Calculated properties

At the DFT (PBE) level, Au₂WS₄ (#111) (remark: doubtful) shows a mean electron effective mass of 0.55 electron masses.
According to DFT (PBEsol), ZrGeSi4N8 (C2/m) has a lattice constant a of 9.872 Å, a lattice constant b of 5.734 Å and a lattice constant c of 5.735 Å.
According to PET-OMat-S (machine-learned potential), the (001) surface of fcc La (Fm-3m) (15.4 Å film) has a surface energy of 0.60 J/m².
According to DFT (PBE), Na₂In₃SnPb₂ (#47) has a mean distance from Sn to its 12 nearest neighbours of 3.369 Å.
According to DFT-LDA, a GeSb(001) slab (#225) (8.6 Å film) has a theoretical band gap of 0.00 eV.
At the r2SCAN+D3(BJ) level, HfSSe (#10) shows a lattice constant a of 6.071 Å, a lattice constant b of 3.682 Å, a lattice constant c of 6.367 Å, a density of 6.757 g/cm³, a mean distance to the nearest neighbour of 2.577 Å and a β of the conventional cell of 91.22 °.
At the DFT (PBEsol) level, a chalcopyrite Ga₀.₅Al₀.₅P(110) slab (9.6 Å film) shows a surface energy of 0.95 J/m².
According to r2SCAN+rVV10, an ordered InP₀.₅Sb₀.₅(112̄0) slab (#156) (6.6 Å film) has a theoretical smallest direct gap of 1.254 eV.
According to DFT (PBE), a neutral germanium self-interstitial in SnGe₅ (#156) (24-atom cell) has a largest shift of a host atom of 0.148 Å.
According to PBE+D3(BJ), Ni2SeTe (P4mm) has a volume of 18.0 Å³ per atom.
In experiments on InSe (R3m), the formation enthalpy is -118 kJ/mol (at 298 K). At the optB88-vdW level, InSe (#160) (remark: doubtful: it includes the strain energy of another functional's geometry) shows a formation energy of -0.50 eV per atom.
At the DFT (PBEsol) level, the (010) surface of W2GeSi3 (Amm2) (6.9 Å film) shows a work function of 4.41 eV.
At the DFT (PBE) level, a neutral hafnium vacancy defect in TiHfCN (#160) (64-atom cell) (remark: doubtful) shows a density of states within about 0.4 eV of the Fermi level of 0.211 states/eV per atom.
According to DFT (r2SCAN), a sheet of Ti2PbBiO6 (R3) (2 layers) (remark: doubtful) has a work function of 2.72 eV.
According to PBE+D3(BJ), scandium on the zirconium site in ZrNbS₃Te (#156) (1 in 4) has a substitution energy of -0.32 eV.
According to DFT-LDA, an Al₂AsN(010) slab (#8) (7.1 Å film) has a theoretical smallest direct gap of 0.523 eV.
According to DFT (r2SCAN), barium on the strontium site in SrAg₂Ge₂ (#139) (1 in 5) has a substitution energy of 0.07 eV.
At the DFT (PBE) level, TiTaSi₄ (#38) (remark: doubtful: it includes the strain energy of another functional's geometry) shows a formation energy of -0.43 eV per atom.
According to vdW-DF-C09, a neutral arsenic vacancy defect in AlBAsSb (#160) (28-atom cell, from the pure elements) (remark: doubtful: it includes the strain energy of another functional's geometry) has a formation energy of 2.96 eV.
At the DFT-LDA level, a neutral magnesium vacancy defect (site 2 of 3) in Mg₅ZnO₆ (#65) (24-atom cell) shows a net spin moment of the cell of 0.000 μB and a largest spin moment on one atom of 0.000 μB.
At the DFT (PBEsol) level, the (11-20) surface of W2CSi (P-6m2) (10.4 Å film) shows a surface energy of 2.87 J/m².
At the PBE+D3(BJ) level, a freestanding sheet of PdPtAsI (#160) (3 layers) (remark: doubtful) shows a work function of 4.73 eV.
In experiments on VO2 (P42/mnm), the formation enthalpy is -713 kJ/mol (tetragonal). At the DFT (PBE) level, rutile VO₂ shows a formation energy of -2.37 eV per atom.
At the DFT-LDA level, BaSnPCl (#160) (remark: doubtful: it includes the strain energy of another functional's geometry) shows a formation energy of -1.21 eV per atom.